According to r2SCAN, K2RuF6 (P-3m1) has a lattice constant a of 5.734 Å and a lattice constant c of 4.603 Å.
According to r2SCAN, Pb3CdSeTe3 (Pmmm, No. 47) has a lattice constant a of 4.466 Å, a lattice constant b of 6.392 Å and a lattice constant c of 8.913 Å.
According to r2SCAN, AlBiS2 (R-3m) has a lattice constant a of 3.520 Å, a lattice constant c of 24.57 Å, a density of 5.670 g/cm³, a mean distance to the nearest neighbour of 2.508 Å and a shortest distance between two atoms of 2.411 Å.
At the HSE06 level, zinc carbodiimide (I-42d, No. 122) shows a lattice constant a of 8.950 Å and a lattice constant c of 5.367 Å. In the lab, it shows a = 8.805, c = 5.433 Å (293 K, diffraction).
According to HSE06, Cd substituting for Bi (site 1 of 2) in BiTaO4 (P-1) (1 in 4) has a lattice constant a of 5.465 Å, a lattice constant b of 7.787 Å, a lattice constant c of 7.654 Å, a mean distance from the doped site to its 7 nearest neighbours of 2.461 Å and a change in volume per atom of -2.634 %.
According to r2SCAN, substitutional Si on the In site (Si_In) in LaIn2Sn (P4/mmm, No. 123) (1 in 16) has a lattice constant a of 4.699 Å, a lattice constant c of 4.897 Å, a mean distance from the doped site to its 12 nearest neighbours of 3.316 Å and a change in volume per atom of -1.054 %.
At the PBEsol level, Ga substituting for Al (next to 9 Al and 3 Cr) in CrAl5 (C2/c) (1 in 30) shows a lattice constant a of 8.380 Å, a lattice constant b of 4.837 Å, a lattice constant c of 9.004 Å, a mean distance from the doped site to its 12 nearest neighbours of 2.746 Å and a change in volume per atom of 0.042 %.
According to r2SCAN, substitutional Pd on the Cu site (Pd_Cu) in Mg3Y3Cu2Zn (P31m, No. 157) (1 in 6) has a lattice constant a of 7.504 Å, a lattice constant c of 4.017 Å, a mean distance from the doped site to its 9 nearest neighbours of 2.971 Å and a change in volume per atom of 0.133 %.
At the r2SCAN level, substitutional Fe on the Co site (Fe_Co) in MnCoSn4 (C2/m, No. 12) (1 in 4) (remark: doubtful) shows a lattice constant a of 9.191 Å, a lattice constant b of 11.50 Å, a lattice constant c of 6.509 Å, a mean distance from the doped site to its 10 nearest neighbours of 2.801 Å and a change in volume per atom of 0.355 %.
At the r2SCAN level, Sr6Hf6HO17 (I422, No. 97) shows a lattice constant a of 5.760 Å and a lattice constant c of 24.78 Å.
At the r2SCAN level, In3Ga2P4As (Cm) shows a lattice constant a of 13.46 Å, a lattice constant b of 4.065 Å and a lattice constant c of 9.997 Å.
According to r2SCAN, Zn substituting for Bi in MgBi2O6 (P42/mnm) (1 in 8) has a lattice constant a of 4.829 Å, a lattice constant c of 9.692 Å, a mean distance from the doped site to its 6 nearest neighbours of 2.034 Å and a change in volume per atom of -1.264 %.
At the PBEsol level, La3RhC4 (P-1, No. 2) shows a lattice constant a of 3.796 Å, a lattice constant b of 4.336 Å, a lattice constant c of 8.675 Å, a density of 6.846 g/cm³, a mean distance to the nearest neighbour of 1.902 Å and a mean distance from Rh to its 2 nearest neighbours of 1.977 Å.
At the r2SCAN level, Pd6Ag5Sn (P2/m, No. 10) shows a lattice constant a of 4.685 Å, a lattice constant b of 6.025 Å and a lattice constant c of 7.004 Å.
According to r2SCAN, Hf substituting for La (site 1 of 2) in La3TiPd12 (P4/mmm) (1 in 6) has a lattice constant a of 4.109 Å, a lattice constant c of 16.31 Å, a mean distance from the doped site to its 12 nearest neighbours of 2.855 Å and a change in volume per atom of -2.041 %.
At the r2SCAN level, VMnAl2 (F-43m, No. 216) shows a lattice constant a of 5.877 Å, a density of 5.229 g/cm³, a mean distance to the nearest neighbour of 2.545 Å and a shortest distance between two atoms of 2.545 Å.
At the r2SCAN level, substitutional Cr on the Ni site (Cr_Ni) in trirutile nickel tantalate (25% Cr) shows a lattice constant a of 4.724 Å, a lattice constant c of 9.086 Å, a mean distance from the doped site to its 6 nearest neighbours of 2.028 Å and a change in volume per atom of -0.142 %.
At the r2SCAN level, substitutional N on the O site (N_O) (next to 3 Mg and 1 Zn) in ordered Mg0.5Zn0.5O (Pmc2_1, No. 26) (1 in 16) shows a lattice constant a of 3.281 Å, a lattice constant b of 11.32 Å, a lattice constant c of 5.122 Å, a mean distance from the doped site to its 4 nearest neighbours of 2.023 Å and a change in volume per atom of 0.669 %.
At the r2SCAN level, substitutional Ge on the In site (Ge_In) in ordered AgInS0.5Se1.5 (C2, No. 5) (1 in 8) shows a lattice constant a of 13.11 Å, a lattice constant b of 6.118 Å, a lattice constant c of 6.033 Å, a mean distance from the doped site to its 4 nearest neighbours of 2.494 Å and a change in volume per atom of -0.561 %.
At the r2SCAN level, ordered Hf0.5Ti1.5P (I4mm, No. 107) shows a lattice constant a of 3.622 Å, a lattice constant c of 14.07 Å, a density of 6.907 g/cm³, a mean distance to the nearest neighbour of 2.597 Å and a shortest distance between two atoms of 2.561 Å.
According to r2SCAN, ordered Sn0.125Ge0.25Si0.625 (Pm, No. 6) has a lattice constant a of 6.905 Å, a lattice constant b of 3.982 Å and a lattice constant c of 6.917 Å.
At the HSE06+D3 level, HfSSe (Cm) shows a lattice constant a of 13.92 Å, a lattice constant b of 3.676 Å, a lattice constant c of 8.957 Å, a density of 6.601 g/cm³, a mean distance to the nearest neighbour of 2.566 Å and a β of the conventional cell of 107.6 °.
At the PBEsol level, TiIrPdCu (F-43m, No. 216) shows a lattice constant a of 6.034 Å.
At the r2SCAN level, Ni5ZnAl2 (Cmmm, No. 65) shows a lattice constant a of 6.675 Å, a lattice constant b of 7.349 Å and a lattice constant c of 3.674 Å.